{"compound": "BiCoInNi", "space_group": "Pmn21, No. 31", "method": "WC", "density of states within about 0.4 eV of the Fermi energy [states/eV per atom]": 0.841}
{"compound": "huebnerite MnO4W", "method": "r²SCAN", "remark": "not the ground state", "hole conductivity effective mass (directional harmonic mean) [mₑ]": 1.045, "highest spin magnetic moment among all atomic sites [μB]": 4.286, "observed": "ordered moment 4.5 μB (wolframite, monoclinic P2/c, for Mn, 9 K, neutron diffraction)"}
{"compound": "MnNiSi", "space_group": "Pnma, No. 62", "method": "HSE06", "calculated band-gap energy [eV]": 0.00}
{"compound": "Co2NiPdSi4", "space_group": "P1, No. 1", "system": "superlattice with 2/2 periodicity", "method": "GGA-PBEsol", "density of states within about 0.4 eV of the Fermi energy [states/eV per atom]": 0.370}
{"compound": "A-type Lu2O3", "space_group": "P-3m1, No. 164", "method": "r²SCANh", "calculated band-gap energy [eV]": 5.47, "observed": "Lu2O3 (Ia-3): band gap 5.5 eV"}
{"compound": "Ti4CO2N", "space_group": "P4/mmm", "system": "1 + 1 superlattice", "method": "GGA-PBEsol", "enthalpy of formation [eV atom⁻¹]": -2.03}
{"compound": "AlZr2", "space_group": "Cmcm, No. 63", "method": "HSE06", "calculated band-gap energy [eV]": 0.00, "observed": "AlZr2 (phase not stated): band gap 0 eV (metallic, no gap)"}
{"compound": "SrLiCuO2", "space_group": "P-4m2", "system": "2 + 2 superlattice", "method": "vdW-DF-C09", "hole conductivity effective mass (directional harmonic mean) [mₑ]": 1.092}
{"compound": "CoFeNiPt", "space_group": "Pmm2, No. 25", "system": "superlattice with 1/1 periodicity", "method": "GGA-PBEsol", "density of states within about 0.4 eV of the Fermi energy [states/eV per atom]": 0.903, "spin polarization P close to the Fermi level [%]": -38.60, "highest spin magnetic moment among all atomic sites [μB]": 2.880}
{"compound": "Pt2Mo-type Ni2V", "method": "HSE12s", "V/N [Å³/atom]": 10.9, "observed": "volume 11.57 Å³/atom (diffraction)"}
{"compound": "inverse Heusler Fe2CoSi", "space_group": "F-43m", "method": "GGA-PBEsol", "reflectance R at λ = 589 nm [%]": 63.32, "refractive index at 589 nm": 3.470, "extinction coefficient at 589 nm": 4.227, "refractive index at 193 nm": 1.923, "extinction coefficient at 193 nm": 1.887}
{"compound": "Ag3Cu2Zr", "space_group": "Imm2, No. 44", "method": "MS-PBEl", "density of states within about 0.4 eV of the Fermi energy [states/eV per atom]": 0.481}
{"compound": "Cl2NP", "space_group": "Cmc21, No. 36", "method": "evGW+BSE", "exciton binding energy (lowest direct state) [eV]": 2.132, "lowest bright exciton energy [eV]": 6.698, "589 nm refractive index with excitonic contributions included": 1.673, "observed": "Cl2NP (Pnma): refractive index 1.619 (single crystal, at 589 nm, least principal value, 298 K)"}
{"compound": "Mg2ZnAl2", "space_group": "P2/m", "method": "HSE06", "remark": "doubtful", "calculated band-gap energy [eV]": 0.00}
{"compound": "CuMoTi", "space_group": "P4/nmm, No. 129", "method": "SevenNet-l3i5 (machine-learned potential)", "V/N [Å³/atom]": 14.9}
{"compound": "Ca2Sn4Se3S3", "space_group": "P2/m", "system": "1 + 1 superlattice", "method": "HSE06", "calculated band-gap energy [eV]": 0.77}
{"compound": "Cu2InSe4Tl", "space_group": "P2221, No. 17", "system": "superlattice with 2/2 periodicity", "method": "MS-B86bl", "calculated band-gap energy [eV]": 0.00}
{"compound": "Cu6LiPd", "space_group": "P4/mmm, No. 123", "system": "superlattice with 1/1 periodicity", "method": "LDA", "density of states within about 0.4 eV of the Fermi energy [states/eV per atom]": 0.278}
{"compound": "AsBiPb2Rb2", "space_group": "P3m1, No. 156", "method": "GGA-PBEsol", "B0 [GPa]": 20}
{"compound": "CoInPdTi", "space_group": "P4/nmm, No. 129", "method": "PBEsol+DMFT", "maximum PM-phase persistent d-shell moment [μB]": 0.430, "max. instantaneous d moment [μB]": 1.609, "effective mass enhancement": 1.561}
{"compound": "FeMnZn2Zr4", "space_group": "P4/mmm, No. 123", "system": "superlattice with 1/1 periodicity", "method": "LDA", "density of states within about 0.4 eV of the Fermi energy [states/eV per atom]": 0.813}
{"compound": "TaVPd", "space_group": "P21/m", "system": "2 + 2 superlattice", "method": "GGA-PBEsol", "V/N [Å³/atom]": 15.1}
{"compound": "AgAu", "space_group": "P4/nmm, No. 129", "system": "superlattice with 4/4 periodicity", "method": "WC", "density of states within about 0.4 eV of the Fermi energy [states/eV per atom]": 0.280}
{"compound": "Ba3PtPd8", "space_group": "R-3m", "method": "HSE06", "enthalpy of formation [eV atom⁻¹]": -0.63}
{"compound": "beta-Sn", "method": "HSE06", "calculated band-gap energy [eV]": 0.00, "observed": "band gap 0 eV (a metal, no gap)"}
{"compound": "Cu2PdTa", "space_group": "Pmmn, No. 59", "method": "EAM (force field)", "Hill shear modulus [GPa]": 38.30, "Hill-averaged Young's modulus [GPa]": 107.2, "ω_max(Γ) of the simulation cell [cm-1]": 240.4, "isotropic Poisson ratio (VRH)": 0.399, "longitudinal sound speed in the polycrystalline material [km/s]": 4.267, "transverse acoustic velocity vT in polycrystalline form [km/s]": 1.751}
{"compound": "ClIO4PbSb2Sn", "space_group": "Amm2, No. 38", "system": "superlattice with 1/1 periodicity", "method": "MS2", "V/N [Å³/atom]": 20.1}
{"compound": "Ca2Co3NiSr2", "space_group": "Pm, No. 6", "system": "superlattice with 2/2 periodicity", "method": "BEEF-vdW", "remark": "doubtful: it includes the strain energy of another functional's geometry", "enthalpy of formation [eV atom⁻¹]": 0.16}
{"compound": "AuPdSn8", "space_group": "C222, No. 21", "system": "superlattice with 1/1 periodicity", "method": "HSE06", "density of states within about 0.4 eV of the Fermi energy [states/eV per atom]": 0.329}
{"compound": "Bi2PPbSbSnZn2", "space_group": "P1, No. 1", "system": "superlattice with 1/1 periodicity", "method": "r²SCAN", "remark": "doubtful: it includes the strain energy of another functional's geometry", "enthalpy of formation [eV atom⁻¹]": -0.01}
{"compound": "N2TiV", "space_group": "R-3m, No. 166", "system": "superlattice with 2/2 periodicity", "method": "r²SCAN", "density of states within about 0.4 eV of the Fermi energy [states/eV per atom]": 0.608}
{"compound": "CMgMoTi", "space_group": "P63mc, No. 186", "method": "GGA-PBEsol", "V/N [Å³/atom]": 14.5}